At the LDA level, LaSe2 (C2/m, No. 12) shows a calculated direct gap E_g,dir of 1.621 eV.
According to SCAN+rVV10, Au2SiSe3 (Cmc21, No. 36) (at the lattice parameters of Au2SiS3) has a calculated direct gap E_g,dir of 0.899 eV.
At the WC level, wurtzite InSb (+3.6% [1-100]/[0001] shear strain) (remark: doubtful: the gap is so narrow that the bands may be crossed or inverted) shows a calculated direct gap E_g,dir of 0.044 eV. When unstrained InSb (F-43m) is measured, the band gap is 0.16 eV.
At the DSH level, SnTiO3 (P21/m, No. 11) (biaxially strained by +1.2% in the (010) plane) shows a calculated direct gap E_g,dir of 3.793 eV.
According to HSE12, LaS2 (C2/m, No. 12) has a calculated direct gap E_g,dir of 3.716 eV.
According to r2SCAN+SOC, Ag2TlBiCl6 (R3, No. 146) has a calculated direct gap E_g,dir of 2.030 eV.
According to HSE06, CsAuS (Cmcm) has a calculated direct gap E_g,dir of 2.871 eV.
At the LAK level, Al3B2As5 (R3m) (+2.4% biaxial strain in the (10-10) plane) shows a calculated direct gap E_g,dir of 0.840 eV.
According to HSE06, MgCd2ZnSe4 (Pm, No. 6) (external pressure of 2 GPa) has a calculated direct gap E_g,dir of 2.182 eV.
According to B3PW91, SnSi5 (Imm2, No. 44) (-3% uniaxial strain parallel to [001]) has a calculated direct gap E_g,dir of 1.562 eV.
According to MS-PBEl, BeCdZn2Se4 (R3m, No. 160) has a calculated direct gap E_g,dir of 1.387 eV.
According to DSH, Cs2SrF4 (I4/mmm, No. 139) (external pressure of 4 GPa) has a calculated direct gap E_g,dir of 11.58 eV.
At the LDA level, KCuF2 (R-3m) shows a calculated direct gap E_g,dir of 2.465 eV.
According to GW (G₀W₀@r2SCAN), ordered Mg0.75Zn0.25O (Pm-3m, No. 221) has a calculated direct gap E_g,dir of 5.999 eV.
At the HISS level, NaYIn2Br6 (R3, No. 146) (+1.8% [0001]/[11-20] shear strain) shows a calculated direct gap E_g,dir of 4.560 eV, a strain energy E_s of 0.223 meV per atom and a tangential stress of 0.114 GPa.
According to HISS, Cd4SSe3 (R3m) (-2% biaxial strain in the (0001) plane) has a calculated direct gap E_g,dir of 1.917 eV, a strain energy E_s of 6.824 meV per atom and an average of the two in-plane principal stresses (tension taken as positive) of -2.000 GPa.
According to PBEsol, CuAlCl4 (I-4, No. 82) has a calculated direct gap E_g,dir of 2.844 eV. In experiments on CuAlCl4 (P-42c), the optical gap is 4.39 eV (powder, diffuse reflectance).
According to DD-RSH-CAM, ordered In0.75Al0.25Sb (I-42m, No. 121) has a calculated direct gap E_g,dir of 0.597 eV.
According to TM, Mg4ZnO5 (Immm) has a calculated direct gap E_g,dir of 3.639 eV.
According to HSE06, RbTlS (P3m1, No. 156) has a calculated direct gap E_g,dir of 2.231 eV.
According to GW (G₀W₀@r2SCAN), AlB2N3 (P3m1, No. 156) (+2% (11-20) biaxial strain, out-of-plane dimension fixed) has a calculated direct gap E_g,dir of 5.956 eV.
According to B1WC, CaBeSi2As4 (I-4, No. 82) has a calculated direct gap E_g,dir of 1.635 eV.
At the GLLB-SC level, tetragonal SrMoO4 (+1.5% (001) biaxial strain, out-of-plane dimension fixed) shows a calculated direct gap E_g,dir of 6.029 eV.
At the GW (G₀W₀@HSE06) level, GaSeH (P1, No. 1) shows a calculated direct gap E_g,dir of 3.198 eV.
According to WC, akimotoite (MgSiO3) (R-3, No. 148) (+2.25% [11-20]/[0001] shear strain) has a calculated direct gap E_g,dir of 6.301 eV. Experiment gives unstrained MgSiO3 (enstatite, Pbca) a band gap of 8.8 eV (300 K, normal-incidence specular reflectance).
At the HSEsol level, Cd3ZnSeTe3 (Cm, No. 8) shows a calculated direct gap E_g,dir of 1.262 eV.
According to GW (G₀W₀@r2SCAN), SbNTe (P21/c, No. 14) has a calculated direct gap E_g,dir of 1.579 eV.
According to DD-RSH-CAM, Cs2ZrBr5I (I4mm, No. 107) (biaxially strained by -0.8% in the (100) plane) has a calculated direct gap E_g,dir of 4.667 eV.
According to rSCAN, KHBr2 (R-3m, No. 166) (-2.4% uniaxial strain parallel to [1-100]) has a calculated direct gap E_g,dir of 5.156 eV.
At the HSE06 level, CsBrF2 (Pnnm, No. 58) shows a calculated direct gap E_g,dir of 5.271 eV.
According to WC, Sr3In2O6 (I4/mmm, No. 139) (at the lattice parameters of Sr3Ga2O6) has a calculated direct gap E_g,dir of 2.575 eV.
At the sX-LDA level, ordered ZnS0.25Te0.75 (Cm, No. 8) shows a calculated direct gap E_g,dir of 1.503 eV.